Simulation summary

Compound & Symmetry & Case & expt. & Functional & Remark & Result \\
\hline
CsPrCdTe3 & Cmcm & - & - & HSE06+D3 & 4f levels left out & theoretical smallest direct gap 2.12 eV; theoretical E$_{gap}$ with SO coupling 1.75 eV \\
luzonite-type In$_3$GaAs$_4$ & P-43m, #215 & - & - & r2SCANh & - & E$_{form}$ -0.42 eV atom⁻¹ \\
CuAlP$_2$S$_6$ & R3, #146 & - & - & r2SCAN & - & conduction-band density of states effective mass 0.46 m_e; hole density-of-states effective mass 5.19 m_e; closest approach in energy of the next band to the lowest conduction band in the vicinity of the CBM 1.06 eV; smallest principal value of the conduction-band effective mass tensor 0.26 m_e; maximum directional electron effective mass 1.61 m_e; splitting between the spin-up and spin-down conduction band minima 0.00 eV \\
O3-NaScO$_2$ & - & (10-14) surface & - & r2SCAN+rVV10 & - & valence band maximum below the vacuum level 5.03 eV \\
barium digermanate & Cmce, #64 & gap: HSE06, wavelength: 589, thickness: 500 & - & r2SCAN & - & theoretical Kane energy parameter of the lowest vertical band-to-band transition 0.00 eV \\
Cu8In7RhSe8S8 & C2 & (24-1) surface & - & r2SCAN & - & surface energy γ 0.49 J/m² \\
Y$_4$Ga$_2$O & P2$_1$/m, #11 & - & - & r2SCAN & - & atomic volume 24.4 Å^3/atom \\
NiZr(BO3)2 & R-3 & - & - & r2SCAN+U & - & atomic volume 9.8 Å^3/atom \\
Hf$_2$NiAl$_3$ & P6$_3$/mmc, #194 & (11-22) surface & - & r2SCAN & - & vacuum work function 4.08 eV \\
Pd$_5$HgSb & P4/mmm, #123 & - & - & r2SCAN+rVV10 & - & bulk modulus B 154 GPa \\
ZnMnFe$_4$O$_8$ & F-43m, #216 & - & Mn0.5Zn0.5Fe2O4 (alloy, spinel, Fd-3m): density = 5240.5 kg/m³ (powder, nanostructure, X-ray density, nanocrystalline, nominal composition, secondary Fe2O3 phase present, X-ray diffraction) & r2SCAN+U & - & density ρ 5.12 g cm⁻³; ΔE vs. competing phases 0 meV per atom \\
InHf4N3 & P63/mmc & (10-10) surface & - & LDA & - & surface energy γ 2.16 J/m² \\
BiAlS$_3$ & Ama2, #40 & - & - & HSE06+D3 & - & theoretical smallest direct gap 2.77 eV; theoretical E$_{gap}$ with SO coupling 2.03 eV; density ρ 4.53 g cm⁻³; ΔE vs. competing phases 90 meV per atom \\
Hf$_3$Ni$_5$ & Cmcm, #63 & (001) surface, without spin polarization & - & r2SCAN & - & surface energy γ 2.03 J/m² \\
Mg$_7$PtMo$_{16}$O$_{32}$ & Fmm2, #42 & - & - & r2SCAN+U & - & atomic volume 12.2 Å^3/atom \\
Nb5Ga4 & P63/mcm & (10-12) surface & - & LDA & - & vacuum work function 4.28 eV \\
ScRuSn & P-62m & (11-21) surface & - & r2SCAN & - & surface energy γ 1.35 J/m² \\
La4TeS3 & R-3m & - & - & LDA & - & magnetic moment 0.00 μ_B/atom \\
MgHgCd2Te4 & I-42m & - & - & r2SCAN+rVV10 & - & modulus of rigidity (G) 13 GPa; elastic modulus 36 GPa \\
Cu$_{19}$Sn$_{16}$ & P1, #1 & (111) surface & - & r2SCAN & - & surface energy γ 0.87 J/m² \\
AgCd$_2$InS$_4$ & Pmn2$_1$, #31 & - & - & evGW0 & - & theoretical energy band gap 2.14 eV \\
Hg$_8$Zn$_7$NiO$_{16}$ & C2/m, #12 & - & - & r2SCANh & - & density ρ 9.26 g cm⁻³; ΔE vs. competing phases 62 meV per atom \\
1T-titanium(IV) selenide & P-3m1, #164 & - & volume = 21.60 Å³/atom (diffraction) & optB86b-vdW & - & atomic volume 21.4 Å^3/atom \\
GeC$_6$As$_2$H$_{18}$Cl$_4$ & P2$_1$/c, #14 & (10-2) surface & - & r2SCAN+rVV10 & - & surface energy γ 0.13 J/m² \\